Simulation summary

Calculations on Cu5O10As2 (space group P-1) with r2SCAN+U yield a frequency of the highest optical mode at q = 0 neglecting LO–TO splitting of 836 cm-1.

Calculations on BeTe (space group F-43m) (temperature: 300) with Boltzmann equation in the hybrid HSE06 yield an average κ_L at 300 K (HSE06, BTE) of 87.15 W/(m·K), a lattice contribution to the thermal conductivity at 300 K, minimized over direction (Boltzmann equation, HSE06 hybrid functional) of 87.15 W/(m·K), a κ_ph anisotropy ratio (max/min, 300 K, HSE06-BTE) of 1.00, an avg. phonon linewidth/frequency (300 K, BTE, HSE06) of 0.18 % and a HSE06 BTE fraction of phonon thermal conductivity arising from intermode tunneling at 300 K of 0.24 %.

Calculations on Sr3MgIn (space group Cmcm) with r2SCAN+rVV10, from the optical spectrum yield an intraband plasma energy ħω_p of 2.44 eV.

Calculations on Sn2TeS2 (space group Ama2) with r2SCAN+rVV10 yield a net spin moment of 0.0 μ_B/atom.

Calculations on the V-Fe compound V3Fe (space group Pm-3n) with DFT (r2SCAN) yield a CIELAB a* − b* of -3.8.

With hybrid DFT (HSE06), we obtain for CdSb2O6 (space group P-31m) a static dielectric constant κ of 10.

Calculations on calcium lead titanium oxide (CaPbTi2O6) (space group Pmc21) with DFT (r2SCAN) yield a volumetric mass density of 6.14 g cm⁻³, a formation energy with respect to competing phases of 21 meV atom⁻¹ and a cohesive energy per atom of 6.11 eV per atom.

Calculations on Sc5Se4S (space group I4/m) with DFT (PBEsol) yield a volumetric mass density of 4.96 g cm⁻³, a formation energy with respect to competing phases of 45 meV atom⁻¹ and a total density of states (TDOS) at E_F of 0.43 per eV per atom.

Calculations on the (001) surface of CaRhAs2 (space group Pnma) with r2SCAN+rVV10 yield a γ_surf of 1.1 J/m².

Calculations on the (001) surface of HgTeSe2 (space group P42/ncm) with r2SCAN+rVV10 yield a γ_surf of 0.2 J/m².

With DFT (r2SCAN), we obtain for scandium phosphide (Sc3P2) (space group Pnma) an average volume per atom of 19 A^3/atom.

Calculations on ScGaO3 (space group C2/m) (temperature: 300) with DFT (r2SCAN) yield a lattice contribution to the c-axis thermal conductivity at 300 K from Boltzmann transport theory at the r2SCAN level of 18.37 W/(m·K).

Calculations on yttrium zirconium nitride (Y4ZrN5) (space group I4/m) with r2SCAN with the coupling to phonons yield a Sommerfeld constant from r2SCAN with any spin-orbit coupling correction included of 4.57 mJ/(mol K²).

Calculations on the (30-31) surface of CaCu5-type Cu5Y with DFT (r2SCAN) yield a γ_surf of 1.6 J/m².

Calculations on the (131) surface of Mn3Co (space group Cmcm) with DFT (r2SCAN) yield an E_vac − E_F of 3.9 eV.

With a thermal average over PBEsol's bands (fitted to HSE06's, with spin-orbit coupling), we obtain for CdSiAsP (space group Cc) (carriers: holes) a hole conductivity effective mass (HSE06 bands) of 0.335 m_e.

Calculations on the (010) surface of CuHg2GaS4 (space group Cm) with DFT (r2SCAN) yield a γ_surf of 0.2 J/m².

Calculations on matlockite-type BaHCl (temperature: 300, mass of: H, mass: 19.0) with Boltzmann equation in r2SCAN, with H's mass set to 19 yield a r2SCAN Boltzmann-transport lattice thermal conductivity κ_lat at 300 K, averaged over x, y and z, with the mass of one element artificially changed of 2.68 W/(m·K), a phonon thermal conductivity κ_ph in the highest-κ direction at 300 K, from the Boltzmann equation with r2SCAN and a modified mass for one element of 3.04 W/(m·K), a r2SCAN BTE phonon thermal conductivity κ_ph in the direction of poorest heat conduction at 300 K, with one element assigned a different mass of 1.97 W/(m·K), a κ_lat anisotropy ratio (max/min) at 300 K from the r2SCAN phonon BTE with mass substitution on a single element of 1.54, an orientationally averaged lattice thermal conductivity κ_l at 300 K with monoisotopic elements and mass substitution on one species (Peierls–Boltzmann equation, r2SCAN) of 2.70 W/(m·K) and a mean relative phonon linewidth at 300 K (BTE, r2SCAN, one element's mass changed) of 1.90 %.

Calculations on β-PbO2 (space group P42/mnm) with DFT (r2SCAN) yield a volumetric mass density of 9.39 g cm⁻³, a formation energy with respect to competing phases of -45 meV atom⁻¹, a cohesive energy per atom of 3.80 eV per atom and a total density of states (TDOS) at E_F of 0.04 per eV per atom. In experiments on PbO2 (P42/mnm), the density is 9.4 g/cm³ (plattnerite (tetragonal)) and the cohesive energy is 3.358 eV per atom (rutile).

With r2SCAN+U, we obtain for copper vanadium oxide (Cu7V6O19) (space group P-1) a Λ_50 (r2SCAN+U phonon BTE, 300 K) of 31.0 nm and a 4-phonon to total scattering rate ratio τ_4ph⁻¹/τ_tot⁻¹ for heat-carrying modes (phonon BTE, r2SCAN+U, 300 K) of 12.9 %.

Calculations on NaY(SeO3)2 (space group R3) with DD-r2SCANH with spin-orbit coupling yield a computed bandgap energy of 6.5 eV.

Calculations on CuCd2AlS4 (space group I-4) (temperature: 600, bands: hse06, carriers: holes, doping: 19) with strained cells' stresses (r2SCAN) yield a longitudinal elastic constant supplied to AMSET of 106 GPa.

With r2SCAN+rVV10, we obtain for lithium calcium telluride (LiCa3Te4) (space group Pm-3m) a net spin moment of 0.1 μ_B/atom.

Calculations on In2SiTe (space group I-42d) (temperature: 300) with r2SCAN+rVV10 yield a LTC in the direction of easiest heat flow at 300 K from the phonon Boltzmann equation at the r2SCAN level of 6.45 W/(m·K), an isotopically pure average lattice thermal conductivity at 300 K (r2SCAN, BTE) of 6.18 W/(m·K), a τ_4ph⁻¹/τ_tot⁻¹ for heat-carrying modes (r2SCAN-BTE, T = 300 K) of 21.0 %, a phonon mean free path at which the normalized cumulative κ_L reaches 0.5 (BTE with r2SCAN, T = 300 K) of 104.9 nm, a κ_ph,a (300 K, r2SCAN BTE) of 6.45 W/(m·K) and a κ_ph(300 K) parallel to b from the Peierls–Boltzmann equation at the r²SCAN level of 6.45 W/(m·K).

With DFT (r2SCAN), we obtain for the Rh-V-Sn compound Rh2VSn (space group I4/mmm) a shear modulus of elasticity of 82 GPa and a Young's modulus E of 215 GPa.

Calculations on the (2-1-12) surface of zirconium nitride (Zr6N) (space group P-31m) with DFT (r2SCAN) yield an E_vac − E_F of 3.2 eV.

With the bands' velocities (r2SCAN, with PBEsol's spin-orbit correction), we obtain for C15 TaV2 (space group Fd-3m) a plasma energy ħω_p calculated with r2SCAN, including any SOC shift of 2.99 eV.

Calculations on the (211) surface of Zr3Cd2O (space group P4132) with r2SCAN+rVV10 yield a γ_surf of 1.8 J/m².

Calculations on cubic GeTe (space group Fm-3m) with hybrid DFT (HSE06) yield an average volume per atom of 26 A^3/atom. In experiments on it, the volume is 27.27 Å³/atom (diffraction).

With r2SCAN, from the optical spectrum, we obtain for the Ir-Cu-Ga compound IrCu2Ga7 (space group P4/mnc) an intraband plasma energy ħω_p of 3.65 eV.

With hybrid DFT (HSE06), we obtain for zinc indium tin oxide (ZnIn2SnO6) (space group R3) a computed bandgap energy of 3.0 eV.

With DFT (r2SCAN), we obtain for the (112) surface of infinite-layer CuBaO2 an IP of 3.8 eV.